compound & symmetry & case & functional & remark & result & experiment \\
\hline
Hf3Ge & Pm-3m & - & r²SCAN & - & ρ 12.82 g cm⁻³; energy relative to the most stable decomposition products 265 meV per atom; cohesive energy per atom 6.01 eV per atom; electronic density of states at the Fermi level N(E$_F$) 0.58 per eV per atom & - \\
monoclinic Ba$_2$Cd$_2$O$_{11}$P$_2$Se & P2$_1$/c, #14 & - & HSE06 & - & computed energy band gap 5.65 eV & - \\
tetragonal GeRuSr & P4/nmm, #129 & (0 0 1) surface & r²SCAN & - & DFT-r2SCAN H$_2$O adsorption energy -0.75 eV; DFT-r2SCAN NH$_3$ adsorption energy -0.62 eV; ΔE$_{ad}$(H$_2$O) − ΔE$_{ad}$(NH$_3$) from DFT with r²SCAN -0.139 eV & - \\
orthorhombic GeTe$_4$Zr & Cmc2$_1$, #36 & - & r2SCAN+rVV10 & - & layer exfoliation energy 22.8 meV/Å²; non-dispersion part of the exfoliation energy 6.13 meV/Å² & - \\
orthorhombic BrOV & Pmmn, #59 & scheme: MBD-FI, parts: layers & HSE06+MBD-FI (on r2SCAN+U+rVV10's structures) & - & interlayer binding energy (HSE06+MBD-FI) 11.0 meV/Å² & - \\
orthorhombic Ba$_2$S$_4$Si & Pnma, #62 & - & r²SCAN & - & shear modulus G 16 GPa; Young's modulus 43 GPa & - \\
Mg2ZnSeS2 & Cmc21 & (110) surface & r2SCAN+rVV10 & - & electron affinity E$_{ea}$ calculated with a semilocal XC functional 3.10 eV; ionisation potential from a semi-local functional 6.60 eV & - \\
monoclinic Ba$_2$O$_8$V$_2$Zn & P2$_1$/c, #14 & - & r2SCAN+U & - & ρ 4.78 g cm⁻³; energy relative to the most stable decomposition products -6 meV per atom & - \\
orthorhombic GeHfMo & Pnma, #62 & (2 1 0) surface & RPBE & - & non-dissociative N$_2$ adsorption energy with the RPBE functional -1.04 eV & - \\
orthorhombic CaO$_3$Ti & - & - & r²SCAN & - & cell volume per atom 11.1 Å³/atom & volume = 11.18 Å³/atom (diffraction) \\
NaV4O8 & Cm & - & r2SCAN+U & - & shear modulus G 46 GPa; Young's modulus 120 GPa & - \\
LaIn5 & Immm & - & r²SCAN & - & ρ 7.38 g cm⁻³; energy relative to the most stable decomposition products 18 meV per atom; cohesive energy per atom 3.04 eV per atom; electronic density of states at the Fermi level N(E$_F$) 0.44 per eV per atom & - \\
tetragonal Cd$_4$MnS$_4$Se & I-4, #82 & - & r2SCAN+rVV10 & the magnetic order is undecided & largest atomic magnetic moment 4.21 μ_B; μ_0M_s 0.23 T; energy advantage of parallel spin alignment over the best alternative arrangement -3 meV per magnetic atom & - \\
cubic AlIrV$_6$ & Pm-3, #200 & (2 0 1) surface & r²SCAN & - & workfunction 4.36 eV & - \\
monoclinic TiV & P2$_1$/m, #11 & - & PBEsol & - & cell volume per atom 14.7 Å³/atom & - \\
zinc-blende GeSi & - & Fe$_{\mathrm{Si}}$ defect & the study of a defect (r2SCAN, against HSE06's band edges) & - & mid-gap defect formation energy in the most favourable chemical-potential limit 2.91 eV & - \\